| crystal | space group | case | functional | remark | result | measured |
|---|---|---|---|---|---|---|
| In2GaAlSb4 | R3m | - | r2SCANh | - | calculated VBM–CBM gap 0.48 eV | - |
| Ta₃VO₁₀ (tantalum vanadium oxide) | Amm2, orthorhombic | - | DFT (PBEsol) | doubtful | orientationally averaged effective hole mass (harmonic average) 4.204 m_e | - |
| GeSiO₄ | I4̄, tetragonal | - | DFT (PBEsol) | - | G_VRH 23.10 GPa; E_VRH 53.48 GPa; single-crystal elastic constant C11 68.20 GPa; single-crystal elastic constant C12 -17.59 GPa; single-crystal elastic constant C13 20.35 GPa | - |
| YCr₆Ge₆ (yttrium chromium germanide) | P6/mmm, hexagonal | [0001] axis strained uniaxially by -0.5% | DFT (PBEsol) | - | length of lattice vector a 5.044 Å; length of lattice vector c 8.182 Å; crystal density 7.706 g cm⁻³; average nearest-neighbor distance 2.536 Å; minimum distance from Ge to its nearest neighbors 2.509 Å; maximum first-shell bond length around germanium 3.173 Å | unstrained YCr6Ge6 (HfFe6Ge6-type, P6/mmm): a = 5.169, c = 8.279 Å (powder X-ray diffraction) |
| CoAg intermetallic | R3̄m, rhombohedral | - | DFT (r2SCAN) | doubtful: it includes the strain energy of another functional's geometry | ΔE relative to Cmmm -31.21 meV/atom | - |
| TeMoO₆ | P4/mmm, tetragonal | - | DFT (PBEsol) | - | crystal density 4.882 g cm⁻³; average nearest-neighbor distance 1.890 Å; length of lattice vector a 3.789 Å; length of lattice vector c 7.571 Å; ⟨d⟩ from the Te site to its 6 NNs 1.897 Å | - |
| VCr₃B₃C | Amm2, orthorhombic | (001)-plane biaxial strain: +0.8% | PW91 | - | density of states N(E) averaged over approximately EF ± 0.2 eV 0.670 states/eV per atom | - |
| SiO2 | R32 | - | DFT (LDA) | - | G_VRH 22.13 GPa; E_VRH 59.03 GPa; single-crystal elastic constant C11 67.65 GPa; single-crystal elastic constant C12 27.14 GPa; single-crystal elastic constant C13 56.98 GPa | SiO2 (amorphous, fused silica): Young's modulus = 72 GPa (fibre); SiO2 (amorphous, glass): shear modulus = 31 GPa |